* L12 Fe3Pt [Pm-3m], W-for-Pt substitution (W_Pt), 1-in-8 replacement: PBEsol+SOC DOS within ~0.4 eV of E_F 1.261 states/eV per atom, total spin magnetic moment of the cell 58.69 Bohr magnetons, largest single-site spin moment (m_max) 2.480 Bohr magnetons, maximum absolute local orbital moment 0.081 Bohr magnetons
* TiNbSi4(110) surface [F222], 6.2 Å thick film: DFT (r2SCAN) (remark: doubtful: it includes the strain energy of another functional's geometry) surface energy σ 2.49 J/m²
* Ti5Nb3C4 [Cm], neutral Ti vacancy (site 3 of 4), 24-atom cell, from the pure elements: hybrid DFT (HSE06) (remark: doubtful: it includes the strain energy of another functional's geometry) formation enthalpy 4.48 eV
* Pd8AuSn2 [P-1], Ga-for-Sn substitution (Ga_Sn), 1-in-6 replacement: DFT (r2SCAN) DOS within ~0.4 eV of E_F 0.440 states/eV per atom
* Zr3Nb5C4N4 [P1], neutral C antisite on the N site (C_N) (site 2 of 4), supercell size: 32 atoms: r2SCAN+SOC DOS within ~0.4 eV of E_F 0.320 states/eV per atom
* SrPdInGa3 [Cmcm]: DFT (PBEsol) V/N 20.4 Å^3/atom
* Ta3NbC2N2 [P-6m2], (11-20) surface, 7.4 Å film: HSE03 work function 4.35 eV
* CuBSSe [I212121], Si substituting for B, 1 in 10: hybrid DFT (HSE06) theoretical largest gap near E_F 2.339 eV, theoretical gap between the highest occupied and lowest unoccupied levels 0.000 eV
* Y4As3Sb [Cmmm], Te-for-As substitution (Te_As) (site 1 of 2), 1-in-12 replacement: hybrid DFT (HSE06) DOS within ~0.4 eV of E_F 0.104 states/eV per atom
* Ge2Si(101) surface [I41/amd], slab thickness 11.6 Å, H-passivated: DFT (r2SCAN) theoretical energy band gap 1.22 eV
* MgZn4O5(010) surface [Immm], 8.5 Å thick film: DFT (r2SCAN) EA 3.34 eV [experimental value: Zn0.8Mg0.2O (P63mc): electron affinity 3.7 eV (film, UPS and UV-vis Tauc gap)]
* YTiNO2 [I212121], neutral N vacancy (V_N), 40-atom supercell, elemental reference states: hybrid DFT (HSE06) (remark: doubtful: it includes the strain energy of another functional's geometry) formation enthalpy 3.49 eV
* Ru2AlSi [P4/mmm]: DFT (PBEsol) lowest Γ-point phonon frequency excluding acoustic modes (imaginary reported as negative) 122.0 cm^-1
* Ga4TeSeS2 [Pm]: rVV10 lowest Γ-point phonon frequency excluding acoustic modes (imaginary reported as negative) 54.62 cm^-1
* gadolinium(III) telluride [Pnma]: PET-OMat-S (machine-learned potential) ΔE_f -1.43 eV/atom
* Rb2FeSe2O6 [R-3m], neutral native O interstitial (O_i), supercell size: 44 atoms: PBEsol+SOC total spin magnetic moment of the cell 17.99 Bohr magnetons, largest single-site spin moment (m_max) 3.817 Bohr magnetons, maximum absolute local orbital moment 0.109 Bohr magnetons
* Ni8Al [I4/mmm], (001) surface, 3.5 Å film: DFT-LDA work function 4.87 eV
* Y3Sc7(110) surface [C2/m], 9.0 Å thick film: SG4 (remark: doubtful: it includes the strain energy of another functional's geometry) surface energy σ 1.28 J/m²
* UAu2Al2 [Cmme]: DFT (r2SCAN) (remark: not the ground state) DOS within ~0.2 eV of E_F 0.791 states/eV per atom, spin polarisation near the Fermi level 36.78 %, largest single-site spin moment (m_max) 2.629 Bohr magnetons
* NpH2 [Fm-3m], Zr substituting for Np, 1 in 8: DFT (PBEsol) (remark: not the ground state) DOS within ~0.4 eV of E_F 1.291 states/eV per atom, spin polarisation near the Fermi level 75.94 %, total spin magnetic moment of the cell 26.88 Bohr magnetons, largest single-site spin moment (m_max) 2.906 Bohr magnetons
* BaPdO3(110) surface [C2/m], 9.7 Å thick film: hybrid DFT (HSE06) ionisation energy 4.90 eV
* Mn6CN2(11-20) surface [P-31m], 9.4 Å thick film: DFT (r2SCAN) (remark: doubtful) surface energy σ 1.83 J/m²
* Y2Sb [Pnma], (110) surface, 7.6 Å film: SOGGA DOS within ~0.2 eV of E_F 1.390 states/eV per atom
* NiAl5 [P4/mmm], (110) surface, 9.9 Å film: DFT-LDA DOS within ~0.2 eV of E_F 0.405 states/eV per atom
* YCo2Ge2(100) surface [P4/nmm], 8.0 Å thick film: r2SCAN+rVV10 work function 4.20 eV
* MoPt(101) surface [P4/mmm], 6.8 Å thick film: BEEF-vdW DOS within ~0.2 eV of E_F 1.266 states/eV per atom
* BaSr2Hf3O9 [P4/mmm], Y-for-Hf substitution (Y_Hf) (site 1 of 2), 1-in-6 replacement: hybrid DFT (HSE06) (remark: doubtful) total spin magnetic moment of the cell 0.500 Bohr magnetons, largest single-site spin moment (m_max) 0.095 Bohr magnetons
* Ge2SeTe [R3m], neutral Ge antisite on the Se site (Ge_Se), 28-atom supercell, elemental reference states: optB88-vdW (remark: doubtful: it includes the strain energy of another functional's geometry) formation enthalpy 1.82 eV
* rhombohedral BiAlO3, Pd-for-Al substitution (Pd_Al), 1-in-8 replacement: evGW0@r2SCAN theoretical largest gap near E_F 2.709 eV, theoretical gap between the highest occupied and lowest unoccupied levels 2.709 eV
* MgHgZn2TeSe3 [Cm]: hybrid DFT (HSE06) enthalpy of mixing ΔH_mix from the I-42m end members MgHgZn2Se4 and MgHgZn2Te4 10.11 meV per atom
* Ag2CrGaF8 [Cmmm]: DFT (r2SCAN) largest single-site spin moment (m_max) 2.524 Bohr magnetons
* ScSbSe [P4/nmm], (110) surface, 13.4 Å film: hybrid DFT (HSE06) theoretical energy band gap 0.00 eV